{"formula": "Ag2I4BrCl", "sg": "Pm", "xc": "r²SCAN", "calculated smallest direct gap [eV]": 1.720}
{"formula": "silica (SiO₂)", "sg": "P6₃22", "case": "-2.4% uniaxial strain along [11-20]", "lab value": "unstrained SiO2 (P42/mnm): optical gap = 8.75 eV (single crystal, 290 K, optical absorption threshold)", "xc": "DSH", "calculated smallest direct gap [eV]": 10.65, "median energy of the optical transitions [eV]": 19.22}
{"formula": "CaLa₃Se₄", "sg": "Cmmm", "xc": "r²SCAN", "volume [Å³ per atom]": 27.9}
{"formula": "UAgAl", "sg": "P6₃/mmc", "xc": "GGA-PBEsol", "energy of formation [eV per atom]": 0.07}
{"formula": "PdCu₂Ag", "sg": "P4/mmm", "xc": "OFR2", "density of states within about 0.2 eV of the Fermi level [states/eV per atom]": 0.285, "mean Fermi velocity [10⁵ m/s]": 8.298}
{"formula": "Hf₄CAs", "sg": "I4₁md", "xc": "SevenNet-0 (machine-learned potential)", "lowest optical phonon at the zone centre (negative if imaginary) [cm⁻¹]": -43.20}
{"formula": "Pb₃ZnSe₄", "sg": "R-3m", "xc": "PET-OMAD-S (machine-learned potential)", "volume [Å³ per atom]": 25.6}
{"formula": "C₅H₈N₄O₄", "sg": "Cc", "case": "at 2 GPa", "xc": "r2SCAN+D3(BJ)", "change in volume [%]": -7.675}
{"formula": "CrPd8", "sg": "I4/mmm", "case": "spins alternating (101) planes", "xc": "r²SCAN", "remark": "doubtful: it includes the strain energy of another functional's geometry", "energy relative to the ferromagnetic start [meV per Cr atom]": -43.35}
{"formula": "Ag5Sn2", "sg": "P-1", "case": "+1.6% biaxial strain in the (010) plane", "xc": "r²SCAN", "lattice constant a [Å]": 5.211, "lattice constant b [Å]": 5.056, "lattice constant c [Å]": 5.521, "density [g/cm³]": 9.365, "mean distance to the nearest neighbour [Å]": 2.895, "shortest distance from Ag to its first shell of neighbours [Å]": 2.887}
{"formula": "D019 Fe₃Ga", "sg": "P6₃/mmc", "case": "spins parallel", "xc": "HSE", "net moment [μB per atom]": 1.99}
{"formula": "Y₃Pd₂In₃", "sg": "P-62m", "xc": "HSE", "volume [Å³ per atom]": 23.5}
{"formula": "Ba3SiI2", "sg": "Immm", "lab value": "Ba3SiI2 (Fddd): volume = 43.50 Å³/atom (diffraction)", "xc": "r²SCAN", "volume [Å³ per atom]": 44.0}
{"formula": "Ti2MoSi2", "sg": "P4/mbm", "xc": "r²SCAN", "volume [Å³ per atom]": 14.7}
{"formula": "Mo₃Pt₅", "sg": "Pmm2", "xc": "PET-OMat-S (machine-learned potential)", "volume [Å³ per atom]": 15.5}
{"formula": "Hg5ZnSe5Te", "sg": "P3", "case": "+3% biaxial strain in the (0001) plane", "xc": "Stillinger-Weber (force field)", "energy relative to the unstrained cell [meV/atom]": 13.63, "mean in-plane stress, positive in tension [GPa]": 2.542}